{"compound": "(100) tetragonal BaPdAlSi2 surface", "space_group": "I-4m2, no. 119", "system": "4.3 Å thick layer", "method": "PBEsol+SOC", "E_vac − EF [eV]": 3.26}
{"compound": "CoCuInBi", "space_group": "Pmc21", "system": "(010) surface, 5.5 Å film", "method": "PBEsol", "E_vac − EF [eV]": 4.40}
{"compound": "tetragonal NiCo2Te4", "space_group": "I4_1/amd, no. 141", "system": "neutral nickel vacancy, 28 atoms per supercell", "method": "PBEsol", "remark": "doubtful: it relaxed to a cell whose proportions differ from the given one's by over 8%", "density of states within about 0.4 eV of the Fermi energy [states/eV per atom]": 0.459}
{"compound": "Cd3HgTe4", "space_group": "Amm2", "system": "Se substituting for Te (next to 4 Cd), 1 in 16", "method": "mBEEF", "remark": "doubtful: it includes the strain energy of another functional's geometry", "substitutional energy [eV]": -0.20}
{"compound": "orthorhombic RuBiO4", "space_group": "Cmcm, no. 63", "method": "PBEsol", "density of states within about 0.4 eV of the Fermi energy [states/eV per atom]": 0.510, "DOS spin polarization near EF [%]": 12.39, "largest local spin magnetic moment μ_spin [Bohr magnetons]": 0.362}
{"compound": "tetragonal PtNi3Ge2Si2", "space_group": "P4mm, no. 99", "method": "PET-OMat-S (machine-learned potential)", "mean atomic volume [Å³/atom]": 13.3}
{"compound": "tetragonal Cd4Sn4Se5STe2", "space_group": "I4mm, no. 107", "method": "r2SCAN", "density of states within about 0.4 eV of the Fermi energy [states/eV per atom]": 0.148, "E_mix (ref. Cd2Sn2Se3Te and Cd2Sn2S3Te, both P4mm) [meV atom⁻¹]": 3.552}
{"compound": "cubic PtGeTe", "space_group": "P2_13, no. 198", "method": "r2SCAN", "mean atomic volume [Å³/atom]": 20.8}
{"compound": "rhombohedral Sr2Al3Sn", "space_group": "R-3m, no. 166", "system": "thallium-for-aluminum substitution, substitution level 1/12", "method": "HSE06", "density of states within about 0.4 eV of the Fermi energy [states/eV per atom]": 0.327}
{"compound": "rocksalt SrO", "system": "silver-for-strontium substitution, substitution level 1/16", "method": "AM05", "remark": "doubtful", "net μ_spin per cell [Bohr magnetons]": 1, "largest local spin magnetic moment μ_spin [Bohr magnetons]": 0.222}
{"compound": "hexagonal Ni3Co", "space_group": "P6_3/mmc, no. 194", "method": "PBEsol", "density of states within about 0.4 eV of the Fermi energy [states/eV per atom]": 1.377, "DOS spin polarization near EF [%]": -73.16, "Hill shear modulus [GPa]": 91.93, "Young's modulus E in the Hill approximation [GPa]": 243.8, "elastic stiffness c11 [GPa]": 384.6, "elastic stiffness c12 [GPa]": 180.4}
{"compound": "tetragonal SrRu2GeP", "space_group": "I4mm, no. 107", "method": "r2SCAN+rVV10", "density of states within about 0.4 eV of the Fermi energy [states/eV per atom]": 0.429}
{"compound": "YbIr2", "space_group": "Fd-3m", "method": "r2SCAN", "remark": "doubtful: two programs disagree under PBEsol", "E_form [eV/atom]": -0.78}
{"compound": "tetragonal Tl2ZnSnSe4", "space_group": "I-42m, no. 121", "system": "bismuth-for-zinc substitution, substitution level 1/4", "method": "r2SCAN+SOC", "substitutional energy [eV]": 1.99}
{"compound": "ε-Co3N", "system": "boron-for-nitrogen substitution, substitution level 1/6", "method": "r2SCAN", "substitutional energy [eV]": -0.37}
{"compound": "beta-AgGaO2", "system": "phosphorus-for-oxygen substitution (3-fold site), substitution level 1/16", "method": "LDA", "net μ_spin per cell [Bohr magnetons]": 0.924, "largest local spin magnetic moment μ_spin [Bohr magnetons]": 0.133}
{"compound": "monoclinic LiAuHg4In2S8", "space_group": "Pm, no. 6", "method": "r2SCAN+D3(BJ)+SOC", "remark": "doubtful: it includes the strain energy of another functional's geometry", "E_mix (ref. LiHg2InS4 and AuHg2InS4, both Pmn21) [meV atom⁻¹]": 0.651}
{"compound": "(110) monoclinic TiGeO4 surface", "space_group": "C2/m, no. 12", "system": "7.0 Å thick layer", "method": "PBEsol+U", "remark": "doubtful: it includes the strain energy of another functional's geometry", "E_surf [J m-2]": 0.75}
{"compound": "tetragonal perovskite SnTiO3", "method": "PBEsol", "bulk modulus B [GPa]": 76, "experiment": "SnTiO3 (R-3): bulk modulus = 23 GPa (synchrotron powder diffraction in a diamond anvil cell to 19 GPa)"}
{"compound": "hexagonal Cr4ZnC2P", "space_group": "P-6m2, no. 187", "method": "MACE-MPA-0 (machine-learned potential)", "Hill shear modulus [GPa]": 95.39, "Young's modulus E in the Hill approximation [GPa]": 241.2, "elastic stiffness c11 [GPa]": 291.6, "elastic stiffness c12 [GPa]": 103.9, "elastic stiffness c13 [GPa]": 118.2, "elastic stiffness c33 [GPa]": 271.3}
{"compound": "Fr2MgF4", "space_group": "I4/mmm", "system": "(100) surface, 10.5 Å film", "method": "HSE06", "mean nearest-neighbour distance [Å]": 2.287, "film thickness measured between the outermost atomic centers [Å]": 8.549, "smallest interatomic separation [Å]": 1.914}
{"compound": "hexagonal Zr2PtPdAl2", "space_group": "P-6m2, no. 187", "system": "neutral zirconium vacancy, 36 atoms per supercell", "method": "HSE06", "density of states within about 0.4 eV of the Fermi energy [states/eV per atom]": 0.510}
{"compound": "rhombohedral V3CrSe8", "space_group": "R-3m, no. 166", "method": "r2SCAN+rVV10", "mean atomic volume [Å³/atom]": 21.1}
{"compound": "orthorhombic Au5Ag", "space_group": "Amm2, no. 38", "system": "neutral oxygen interstitial, 36 atoms per supercell", "method": "HSE12", "density of states within about 0.4 eV of the Fermi energy [states/eV per atom]": 0.235}
{"compound": "orthorhombic ordered GaP0.75As0.25", "space_group": "Cmc2_1, no. 36", "system": "germanium-for-arsenic substitution, substitution level 1/4", "method": "r2SCAN", "substitutional energy [eV]": 1.59}
{"compound": "orthorhombic La2Cu2O5", "space_group": "Pbam, no. 55", "system": "zinc-for-copper substitution, substitution level 1/8", "method": "r2SCAN", "unit-cell edge length a [Å]": 5.470, "length of lattice vector b [Å]": 10.50, "c [Å]": 3.900, "volumetric strain based on volume per atom [%]": 0.682}
{"compound": "YCuS2", "space_group": "Pnma", "system": "(100) surface, 13.3 Å film", "method": "PBEsol", "calculated direct band gap [eV]": 1.725}
{"compound": "triclinic WMo3Se3Te5", "space_group": "P1, no. 1", "system": "bromine-for-tellurium substitution (site 2 of 5), substitution level 1/10", "method": "r2SCAN+rVV10", "unit-cell edge length a [Å]": 3.441, "length of lattice vector b [Å]": 5.959, "c [Å]": 14.22, "mean dopant-site bond length (CN = 3) [Å]": 2.651, "volumetric strain based on volume per atom [%]": -0.768}
{"compound": "monoclinic ScInGa2O6", "space_group": "Cm, no. 8", "system": "nitrogen-for-oxygen substitution (next to 3 Ga), substitution level 1/18", "method": "HSE06", "substitutional energy [eV]": 4.46}
{"compound": "PH4I", "space_group": "P4/nmm", "system": "Sn substituting for P, 1 in 8", "method": "DSH", "calculated maximum gap around the Fermi energy [eV]": 4.920, "calculated HOMO-LUMO gap [eV]": 0.000, "net μ_spin per cell [Bohr magnetons]": 1, "largest local spin magnetic moment μ_spin [Bohr magnetons]": 0.094}
{"compound": "(110) monoclinic RuNi4Al5 surface", "space_group": "C2/m, no. 12", "system": "7.7 Å thick layer", "method": "LDA", "remark": "doubtful: it includes the strain energy of another functional's geometry", "E_surf [J m-2]": 2.16}
{"compound": "VP2O7", "space_group": "P1", "system": "S substituting for O (site 2 of 4), 1 in 28", "method": "r2SCAN+rVV10", "net μ_spin per cell [Bohr magnetons]": 4, "largest local spin magnetic moment μ_spin [Bohr magnetons]": 0.793}